How well do first-principles methods describe Dy2PtAl6Si4 (R-3m)?

### Volume
| source | value | notes |
|---|---|---|
| lab | 19.37 Å³/atom | 293 K, diffraction |
| DFT (PBE) | 19.57 Å³/atom | calculated |
| r2SCAN meta-GGA | 19.37 Å³/atom | calculated |